Simulation summary

According to LDA, Cs2NaTlF6 (Fm-3m) has a mean electronic dielectric constant ε_∞ of 2.508, a long-wavelength index of refraction (isotropic average) of 1.584 and a refractive index difference n_e − n_o of 0.000.
At the HSE06 level, Ba2AgCuSb2 (P-6m2) shows a bulk modulus B of 43 GPa.
At the HSE06 level, Sr3V2O8 (R-3m, #166) ((0001) biaxial strain, ε = -3.6%) shows a calculated E_g (direct) of 5.466 eV. As measured, unstrained Sr3V2O8 (R-3m) has a band gap of 3.75 eV (powder, UV-vis diffuse reflectance).
According to PBEsol, Sc3AgZn3Si2 (P-62m, #189) has a frequency of the lowest Γ-point optical mode (negative values denote imaginary frequencies) of 116.7 cm⁻¹, a basal-plane resistivity due to electron-phonon scattering at 300 K of 31.05 μΩ-cm, a phonon-induced electrical resistivity in the c direction at 300 K of 15.40 μΩ-cm, a dimensionless electron–phonon coupling λ_el-ph of 0.128 and an electron mean free path at 300 K of 14.59 nm.
According to r²SCAN+D3(BJ), Au2Ga2SeS3 (Cm, #8) has a directionally averaged hole effective mass (harmonic mean) of 0.576 m0, a max. Γ phonon freq. (computed cell) of 377.1 cm⁻¹ and an enthalpy of mixing ΔH_mix from the I-42m end members AuGaSe2 and AuGaS2 of 1.200 meV/atom.
At the PBEsol level, Sr2TiO3F2 (P4/nmm, #129) shows a bulk modulus B of 97 GPa.
At the HSE12 level, ZrO2 (P42/nmc) (+3% uniaxial strain along [100], other dimensions held) shows a calculated E_g (direct) of 6.098 eV. As measured, ZrO2 (tetragonal, P42/nmc) has a smallest direct gap of 5.87 eV (film, nanostructure, 5 nm layers in Al2O3 nanolaminate, Al2O3 absorption subtracted, optical transmission and reflection).
At the optB88-vdW level, Hf2ZrC (C2/m) (remark: doubtful: it includes the strain energy of another functional's geometry) shows an enthalpy of mixing ΔH_mix from the Immm end members Zr3C and Hf3C of 6.951 meV/atom.
At the r²SCAN level, Y3AgO6 (P2/m, #10) shows an average volume per atom of 13.4 Å3/atom.
According to MS-PBEl, BeCdZn2Te4 (R3m, #160) (remark: doubtful: the cell isn't fully relaxed) has a heat of formation of -0.39 eV/atom.
According to HSE06, Ga5AlPSb5 (P3m1) has a calculated E_g of 0.00 eV.
According to PBEsol, Ra2LaSbO6 (R-3) (+0.75% uniaxial strain along [11-20]) has a frequency of the lowest Γ-point optical mode (negative values denote imaginary frequencies) of 21.53 cm⁻¹, a mean electronic dielectric constant ε_∞ of 4.476 and a long-wavelength index of refraction (isotropic average) of 2.116.